{"formula": "Cd₂MgO₃", "sg": "P3̄m1", "case": "+1.5% (0001) biaxial strain", "xc": "DFT (r2SCAN)", "unit-cell edge length a [angstrom]": 3.250, "c-axis length [angstrom]": 7.931, "volumetric mass density [g cm⁻³]": 6.801, "mean distance to the closest neighbouring atom [angstrom]": 2.264, "minimum first-shell coordination distance d_min of Mg [angstrom]": 2.186, "longest Mg–X distance (X = first-shell neighbor) [angstrom]": 2.186}
{"formula": "TiS₃", "sg": "P2₁/m", "xc": "r2SCAN+D3(BJ)", "unit-cell edge length a [angstrom]": 4.979, "b [angstrom]": 3.397, "c-axis length [angstrom]": 8.781, "volumetric mass density [g cm⁻³]": 3.248, "mean distance to the closest neighbouring atom [angstrom]": 2.242, "β (conventional cell) [°]": 97.32, "measured": "a = 4.948, b = 3.379, c = 8.748 Å (single crystal, single-crystal X-ray diffraction, on the paper's own axes), density 3.25 g/cm³ (x-ray)"}
{"formula": "ZnMg₃CsPAs₂", "sg": "Pmm2", "xc": "DFT (r2SCAN)", "unit-cell edge length a [angstrom]": 4.279, "b [angstrom]": 4.432, "c-axis length [angstrom]": 10.69, "volumetric mass density [g cm⁻³]": 3.704, "mean distance to the closest neighbouring atom [angstrom]": 2.733}
{"formula": "Ti₃S₃Se₂Te", "sg": "R3", "case": "P = 1.5 GPa", "xc": "r2SCAN+D3(BJ)", "unit-cell edge length a [angstrom]": 6.021, "c-axis length [angstrom]": 17.75, "volumetric mass density [g cm⁻³]": 4.696, "mean distance to the closest neighbouring atom [angstrom]": 2.465, "minimum first-shell coordination distance d_min of Se [angstrom]": 2.556, "longest Se–X distance (X = first-shell neighbor) [angstrom]": 2.556}
{"formula": "GaIn₂Y₆P₃", "sg": "C2/m", "xc": "DFT (r2SCAN)", "unit-cell edge length a [angstrom]": 6.793, "b [angstrom]": 11.76, "c-axis length [angstrom]": 8.041, "volumetric mass density [g cm⁻³]": 4.986, "mean distance to the closest neighbouring atom [angstrom]": 2.873, "β (conventional cell) [°]": 106.3}
{"formula": "AlNbO4", "sg": "Cmmm", "xc": "hybrid DFT (HSE06)", "unit-cell edge length a [angstrom]": 6.358, "b [angstrom]": 6.494, "c-axis length [angstrom]": 2.978, "volumetric mass density [g cm⁻³]": 4.968, "mean distance to the closest neighbouring atom [angstrom]": 1.939}
{"formula": "Mg5ZnTe6", "sg": "P-31m", "xc": "hybrid DFT (HSE06)", "unit-cell edge length a [angstrom]": 7.246, "c-axis length [angstrom]": 6.789, "volumetric mass density [g cm⁻³]": 5.123, "mean distance to the closest neighbouring atom [angstrom]": 2.936, "minimum first-shell coordination distance d_min of Zn [angstrom]": 2.920, "longest Zn–X distance (X = first-shell neighbor) [angstrom]": 2.920}
{"formula": "ZnHg₂Be₂S₅", "sg": "I4̄m2", "xc": "DFT (r2SCAN)", "unit-cell edge length a [angstrom]": 3.729, "c-axis length [angstrom]": 28.15, "volumetric mass density [g cm⁻³]": 5.470, "mean distance to the closest neighbouring atom [angstrom]": 2.283, "minimum first-shell coordination distance d_min of Hg [angstrom]": 2.538, "longest Hg–X distance (X = first-shell neighbor) [angstrom]": 2.539}
{"formula": "zinc-blende GaN", "sg": "F-43m", "case": "at 3 GPa", "xc": "DFT (r2SCAN)", "unit-cell edge length a [angstrom]": 4.484, "volumetric mass density [g cm⁻³]": 6.168, "mean distance to the closest neighbouring atom [angstrom]": 1.942, "minimum first-shell coordination distance d_min of N [angstrom]": 1.942, "longest N–X distance (X = first-shell neighbor) [angstrom]": 1.942, "ΔV/V [%]": -1.474, "measured": "GaN (cubic, F-43m) at ambient pressure: a = 4.51 Å; GaN (zincblende, F-43m) at ambient pressure: density 6.095 g/cm³"}
{"formula": "Mg2HgGe", "sg": "Fm-3m", "xc": "DFT (r2SCAN)", "unit-cell edge length a [angstrom]": 6.822, "volumetric mass density [g cm⁻³]": 6.733, "mean distance to the closest neighbouring atom [angstrom]": 2.954}
{"formula": "ordered Ta₀.₅Nb₀.₅Bi", "sg": "Pmm2", "case": "+2% (010) biaxial strain", "xc": "DFT (r2SCAN)", "unit-cell edge length a [angstrom]": 3.893, "b [angstrom]": 3.723, "c-axis length [angstrom]": 12.84, "volumetric mass density [g cm⁻³]": 12.35, "mean distance to the closest neighbouring atom [angstrom]": 2.881, "minimum first-shell coordination distance d_min of Nb [angstrom]": 2.881}
{"formula": "VYOSe₂", "sg": "C2/m", "xc": "DFT (r2SCAN)", "unit-cell edge length a [angstrom]": 11.59, "b [angstrom]": 3.682, "c-axis length [angstrom]": 8.467, "volumetric mass density [g cm⁻³]": 5.777, "mean distance to the closest neighbouring atom [angstrom]": 2.331, "β (conventional cell) [°]": 93.54}
{"formula": "PbZr₂GeS₆Se₂", "sg": "Cm", "case": "+0.5% (100) biaxial strain", "xc": "r2SCAN+D3(BJ)", "unit-cell edge length a [angstrom]": 14.17, "b [angstrom]": 3.702, "c-axis length [angstrom]": 10.87, "volumetric mass density [g cm⁻³]": 4.731, "mean distance to the closest neighbouring atom [angstrom]": 2.389, "minimum first-shell coordination distance d_min of Zr [angstrom]": 2.619}
{"formula": "K₃P", "sg": "P6₃/mmc", "case": "+1.2% (0001) biaxial strain", "xc": "DFT (r2SCAN)", "unit-cell edge length a [angstrom]": 5.745, "c-axis length [angstrom]": 10.00, "volumetric mass density [g cm⁻³]": 1.722, "mean distance to the closest neighbouring atom [angstrom]": 3.306, "minimum first-shell coordination distance d_min of K [angstrom]": 3.303, "longest K–X distance (X = first-shell neighbor) [angstrom]": 3.726, "measured": "unstrained K3P (Na3As type, P63/mmc): a = 5.691, c = 10.05 Å"}
{"formula": "CeRbS₂", "sg": "R3̄m", "xc": "DFT (PBEsol)", "unit-cell edge length a [angstrom]": 4.170, "c-axis length [angstrom]": 22.68, "volumetric mass density [g cm⁻³]": 4.226, "mean distance to the closest neighbouring atom [angstrom]": 2.954, "average bond length from Rb to its 6 closest atoms [angstrom]": 3.322, "measured": "a = 4.249, c = 22.843 Å (powder diffraction)"}
{"formula": "Sc3Co2Ga", "sg": "P4/mmm", "case": "-1.2% uniaxial strain along [001]", "xc": "DFT (r2SCAN)", "unit-cell edge length a [angstrom]": 3.208, "c-axis length [angstrom]": 9.711, "volumetric mass density [g cm⁻³]": 5.356, "mean distance to the closest neighbouring atom [angstrom]": 2.739, "minimum first-shell coordination distance d_min of Ga [angstrom]": 2.892, "longest Ga–X distance (X = first-shell neighbor) [angstrom]": 3.235}
{"formula": "Au3AsTe4", "sg": "I-42m", "xc": "DFT (r2SCAN)", "unit-cell edge length a [angstrom]": 6.280, "c-axis length [angstrom]": 12.44, "volumetric mass density [g cm⁻³]": 7.961, "mean distance to the closest neighbouring atom [angstrom]": 2.706, "minimum first-shell coordination distance d_min of As [angstrom]": 2.724, "longest As–X distance (X = first-shell neighbor) [angstrom]": 2.724}
{"formula": "BI₃", "sg": "P6₃/m", "case": "P = 6 GPa", "xc": "HSE06+D3", "unit-cell edge length a [angstrom]": 6.429, "c-axis length [angstrom]": 6.375, "volumetric mass density [g cm⁻³]": 5.698, "mean distance to the closest neighbouring atom [angstrom]": 2.086, "minimum first-shell coordination distance d_min of B [angstrom]": 2.086, "longest B–X distance (X = first-shell neighbor) [angstrom]": 2.086, "measured": "BI3 (BCl3 type, P63/m) at ambient pressure: a = 7 Å; BI3 (P63/m) at ambient pressure: density 3.96 g/cm³ (298 K)"}
{"formula": "GdKTe₂", "sg": "R3̄m", "xc": "DFT (PBEsol)", "unit-cell edge length a [angstrom]": 4.462, "c-axis length [angstrom]": 24.27, "volumetric mass density [g cm⁻³]": 5.376, "mean distance to the closest neighbouring atom [angstrom]": 3.188, "minimum first-shell coordination distance d_min of Te [angstrom]": 3.092, "longest Te–X distance (X = first-shell neighbor) [angstrom]": 3.477, "measured": "a = 4.497, c = 24.433 Å (diffraction)"}
{"formula": "ordered Mg₀.₅Zn₀.₅Te", "sg": "R3m", "xc": "DFT (r2SCAN)", "unit-cell edge length a [angstrom]": 4.436, "c-axis length [angstrom]": 21.90, "volumetric mass density [g cm⁻³]": 4.604, "mean distance to the closest neighbouring atom [angstrom]": 2.689, "minimum first-shell coordination distance d_min of Zn [angstrom]": 2.654, "longest Zn–X distance (X = first-shell neighbor) [angstrom]": 2.694}
{"formula": "GaRuSr₂", "sg": "R3m", "case": "P = 1.5 GPa", "xc": "DFT (r2SCAN)", "unit-cell edge length a [angstrom]": 4.239, "c-axis length [angstrom]": 24.10, "volumetric mass density [g cm⁻³]": 4.597, "mean distance to the closest neighbouring atom [angstrom]": 2.836, "minimum first-shell coordination distance d_min of Ru [angstrom]": 2.447, "longest Ru–X distance (X = first-shell neighbor) [angstrom]": 2.447}
{"formula": "Ga₃Rh₂Ir", "sg": "P4/mmm", "xc": "DFT (r2SCAN)", "unit-cell edge length a [angstrom]": 3.008, "c-axis length [angstrom]": 9.044, "volumetric mass density [g cm⁻³]": 12.32, "mean distance to the closest neighbouring atom [angstrom]": 2.602}
{"formula": "RhTeS₂", "sg": "C2/m", "xc": "DFT (r2SCAN)", "unit-cell edge length a [angstrom]": 6.196, "b [angstrom]": 3.565, "c-axis length [angstrom]": 7.918, "volumetric mass density [g cm⁻³]": 5.776, "mean distance to the closest neighbouring atom [angstrom]": 2.445, "β (conventional cell) [°]": 104.4}
{"formula": "AlV₃Nb₂", "sg": "R3̄m", "xc": "DFT (r2SCAN)", "unit-cell edge length a [angstrom]": 4.906, "c-axis length [angstrom]": 13.13, "volumetric mass density [g cm⁻³]": 6.653, "mean distance to the closest neighbouring atom [angstrom]": 2.622}
{"formula": "Pd₇Ca", "sg": "Fm3̄m", "xc": "DFT (r2SCAN)", "unit-cell edge length a [angstrom]": 7.963, "volumetric mass density [g cm⁻³]": 10.33, "mean distance to the closest neighbouring atom [angstrom]": 2.815}
{"formula": "Ga₃NPAs", "sg": "P3m1", "xc": "DFT (PBEsol)", "unit-cell edge length a [angstrom]": 3.684, "c-axis length [angstrom]": 9.124, "volumetric mass density [g cm⁻³]": 5.094, "mean distance to the closest neighbouring atom [angstrom]": 2.179, "minimum first-shell coordination distance d_min of P [angstrom]": 2.306, "longest P–X distance (X = first-shell neighbor) [angstrom]": 2.322}
{"formula": "BaTiO3", "sg": "Amm2", "xc": "DFT (r2SCAN)", "unit-cell edge length a [angstrom]": 3.964, "b [angstrom]": 5.715, "c-axis length [angstrom]": 5.747, "volumetric mass density [g cm⁻³]": 5.949, "mean distance to the closest neighbouring atom [angstrom]": 2.064, "measured": "a = 3.99, b = 5.669, c = 5.682 Å (diffraction, on the paper's own axes); BaTiO3 (P4mm): density 6.08 g/cm³"}
{"formula": "Ti2SiGe", "sg": "Cmmm", "xc": "DFT (r2SCAN)", "unit-cell edge length a [angstrom]": 3.661, "b [angstrom]": 4.398, "c-axis length [angstrom]": 7.559, "volumetric mass density [g cm⁻³]": 5.360, "mean distance to the closest neighbouring atom [angstrom]": 2.607}
{"formula": "tetragonal SiS2", "sg": "I-42d", "case": "-4.5% uniaxial strain along [001]", "xc": "DFT (r2SCAN)", "unit-cell edge length a [angstrom]": 5.670, "c-axis length [angstrom]": 8.303, "volumetric mass density [g cm⁻³]": 2.294, "mean distance to the closest neighbouring atom [angstrom]": 2.134, "minimum first-shell coordination distance d_min of S [angstrom]": 2.134, "longest S–X distance (X = first-shell neighbor) [angstrom]": 2.134, "measured": "unstrained SiS2 (I-42d): a = 5.42, c = 8.718 Å (X-ray diffraction); unstrained SiS2 (orthorhombic, Ibam): density 2.02 g/cm³"}
{"formula": "wurtzite-derived ZnSiN₂", "xc": "DFT (r2SCAN)", "unit-cell edge length a [angstrom]": 5.235, "b [angstrom]": 6.253, "c-axis length [angstrom]": 5.022, "volumetric mass density [g cm⁻³]": 4.908, "mean distance to the closest neighbouring atom [angstrom]": 1.812, "measured": "a = 5.246, b = 6.28, c = 5.022 Å (powder XRD, on the paper's own axes)"}
{"formula": "inverse spinel Ga₂MgO₄", "sg": "Imma", "xc": "DFT (r2SCAN)", "unit-cell edge length a [angstrom]": 5.814, "b [angstrom]": 5.898, "c-axis length [angstrom]": 8.241, "volumetric mass density [g cm⁻³]": 5.352, "mean distance to the closest neighbouring atom [angstrom]": 1.907, "measured": "Ga2MgO4 (spinel, Fd-3m): density 5.298 g/cm³ (X-ray density)"}
{"formula": "BiGaO₄", "sg": "Cmmm", "xc": "DFT (r2SCAN)", "unit-cell edge length a [angstrom]": 6.555, "b [angstrom]": 6.686, "c-axis length [angstrom]": 3.218, "volumetric mass density [g cm⁻³]": 8.071, "mean distance to the closest neighbouring atom [angstrom]": 2.001, "minimum first-shell coordination distance d_min of Ga [angstrom]": 1.970}